Crystal, Space group, System, measured, Theory, Remark, Result
Chevrel-phase AgMo6S8, -, uniaxial [1-100] strain of -0.75%, -, PBE, -, volume per atom 18.4 Å³/atom
TiNbC2, R-3m, -, -, PBE, -, formation enthalpy -0.79 eV per atom
HfO6Pb2Zr, "I4mm, no. 107", -1% equibiaxial strain in (110), -, r2SCAN+rVV10, -, theoretical band gap 2.57 eV
SiGe, Cm, +3% biaxial strain in the (001) plane, -, PBE, -, strain-induced change in total energy 20.56 meV/atom; average in-plane stress (tensile positive) 4.744 GPa
Co2GaSn, "P4/mmm, no. 123", -, -, PBE, -, magnetization M 0.35 μB per atom
Se2Te2VZr, -, sheet, -, PBE, doubtful, magnetization M 0.22 μB per atom
Hf3O8Zr, "Amm2, no. 38", uniaxial [001] strain of -2%, -, PBEsol, -, strain-induced change in total energy 4.845 meV/atom; uniaxial normal stress (compression negative) -6.962 GPa
CNTi2, "R-3m, no. 166", "ε = +2.4% along [1-100], all other strain components zero", -, PET-OMat-S (machine-learned potential), -, strain-induced change in total energy 8.221 meV/atom; uniaxial normal stress (compression negative) 10.95 GPa
Ni5Sc, "P6/mmm, no. 191", uniaxial [0001] strain of -2.4%, -, r2SCAN, -, DOS near E_F (about ±0.2 eV) 0.766 states/eV per atom; spin polarization ratio near the Fermi energy -54.97 %; maximum site-projected spin moment 0.503 Bohr magnetons
Mo2NbTe8W, "Pm, no. 6", -, -, rSCAN, -, DOS near E_F (about ±0.4 eV) 0.300 states/eV per atom
Be3MgO4, "P3m1, no. 156", -, -, r2SCAN, -, elastic stiffness coefficient c33 429.2 GPa; elastic stiffness coefficient c44 50.59 GPa
Te2V2O9, Fdd2, +2% biaxial strain in the (001) plane, -, PET-MAD-S 1.6 (machine-learned potential), -, strain-induced change in total energy 2.528 meV/atom; average in-plane stress (tensile positive) 1.433 GPa
In4S3Se3, "P2/m, no. 10", -, -, PBE+D3(BJ), doubtful: the gap is so narrow that the bands may be crossed or inverted, theoretical min. direct gap 0.277 eV
Y2Sc3N5, C2/m, +2% biaxial strain in the (100) plane, -, r2SCAN, -, volume per atom 13.2 Å³/atom
Ga3AlP2As2, Pm, -1.6% biaxial strain in the (001) plane, -, HSE06@PBE, -, theoretical min. direct gap 1.879 eV
GaTe, -, sheet, -, PBEsol+D3, -, electron affinity (EA) 3.59 eV
AlGa, "R-3m, no. 166", -, -, PBE, -, formation enthalpy 0.04 eV per atom
CaO6Ru2Sr, "Imm2, no. 44", uniaxial [100] strain of +1.5%, -, r2SCAN, -, volume per atom 11.9 Å³/atom
tetragonal Mo2B, I4/mcm, -, -, r2SCAN, -, DOS near E_F (about ±0.2 eV) 0.655 states/eV per atom
cubic perovskite CaMoO3, "Pm-3m, no. 221", under 3 GPa pressure, CaMoO3 (Pnma) at ambient pressure: volume = 11.84 Å³/atom (diffraction), r2SCAN, -, volume per atom 12.0 Å³/atom
Al6Co2RhRu3, "Cmmm, no. 65", -, -, r2SCAN+rVV10, -, DOS near E_F (about ±0.4 eV) 0.516 states/eV per atom
CdF2, -, "sheet, uniaxial Δa/a_0 = +3.2%, with a the shortest lattice vector", -, PBEsol, doubtful, hole effective mass (harmonic mean over directions) 2.155 m_0
Mn2O7Re2, "Fd-3m, no. 227", -, -, PBEsol, -, volume per atom 11.5 Å³/atom
defect chalcopyrite ZnGa2Se4, I-4, +1% biaxial strain in the (001) plane, -, PBEsol, -, m_e* 0.13 m_0
H3KMg, "Pm-3m, no. 221", +1.5% equibiaxial strain in (001), -, PBEsol, -, theoretical band gap 2.31 eV
Ag4Au3In5, "P3m1, no. 156", -0.5% equibiaxial strain in (0001), -, PBE+D3(BJ), -, volume per atom 20.2 Å³/atom
Mo2W3, "Fmmm, no. 69", -2.4% equibiaxial strain in (100), -, PBE, -, DOS near E_F (about ±0.2 eV) 0.513 states/eV per atom; strain-induced change in total energy 34.04 meV/atom; average in-plane stress (tensile positive) -14.22 GPa
Cd4SeTe3, "P3m1, no. 156", -2% equibiaxial strain in (0001), -, PBE, -, out-of-plane strain ε_⊥ for the (0001) orientation 1.551 %
TiGe3O8, Immm, -, -, PBE, -, formation enthalpy -1.95 eV per atom
AlGa2N3, "Cm, no. 8", -, -, WC, -, volume per atom 11.2 Å³/atom
BeHgTe4Zn2, "C2, no. 5", "+2.4% biaxial strain parallel to (001), zero out-of-plane strain", -, PBEsol, -, m_e* 0.07 m_0
F4NaY, "R-3m, no. 166", under 2.5 GPa pressure, -, PBE, -, theoretical min. direct gap 6.885 eV